Computed values

- rhombohedral Rb3WO3F3 [R3, no. 146], strained +1.5% in shear between [1-100] and [11-20]: r2SCAN theoretical band gap 5.02 eV
- B33 NiTi [Cmcm, no. 63], (001) biaxial strain, ε = -1.5%: HSEsol density of states within about 0.2 eV of the Fermi level 0.232 states/eV per atom, mean Fermi velocity 4.020 10⁵ m/s, energy relative to the unstrained cell 4.185 meV/atom, mean in-plane stress, positive in tension -3.818 GPa
- Cd2SiS4 [I-42m], +1% uniaxial strain along [100]: r2SCAN static dielectric constant 8.7
- hexagonal titanium(II) oxide [P-62m, no. 189]: MACE-MPA-0 (machine-learned potential) volume 10.3 Å³ per atom [experiment: TiO (Fm-3m): volume 9.89 Å³/atom (diffraction)]
- Sr3PbSe4 [Pmmm]: r2SCAN theoretical smallest direct gap 2.388 eV
- InBNP [Pmc21]: r2SCAN volume 13.8 Å³ per atom
- monoclinic NaTaOCl4 [C2, no. 5]: MACE-MPA-0+D3(BJ) (machine-learned potential) (remark: without LO-TO splitting) highest zone-center phonon frequency 460 cm⁻¹
- NbRuCu [P63/mmc]: PBEsol volume 14.0 Å³ per atom
- tetragonal CaIrSn [P4/nmm, no. 129], (001) biaxial strain, ε = +3%: HSE06 lowest optical phonon at the zone centre (negative if imaginary) 85.85 cm⁻¹
- monoclinic CsNaLi2Sn2S4 [Cm, no. 8]: PBEsol mean distance from the Na site to its 14 nearest neighbours 3.490 Å
- monoclinic Fe4Ga4SiGe [C2/m, no. 12]: PBEsol+DMFT (remark: not the ground state; doubtful: the result may owe much to the strain of another method's geometry) largest lasting moment of a d shell in the paramagnet 0.993 μB, largest instantaneous moment of a d shell 1.930 μB, mass enhancement of the quasiparticles 2.260
- L12 MnPt3 [Pm-3m, no. 221], (110) biaxial strain, ε = +0.8%: PET-OMat-S (machine-learned potential) (remark: without LO-TO splitting) highest zone-center phonon frequency 196 cm⁻¹